Computed values

Crystal	Symmetry	Functional	Calculated minimum direct band gap [eV]	observed
2H-SnS2	P-3m1	HSE	2.380	smallest direct gap = 2.88 eV (optical measurement)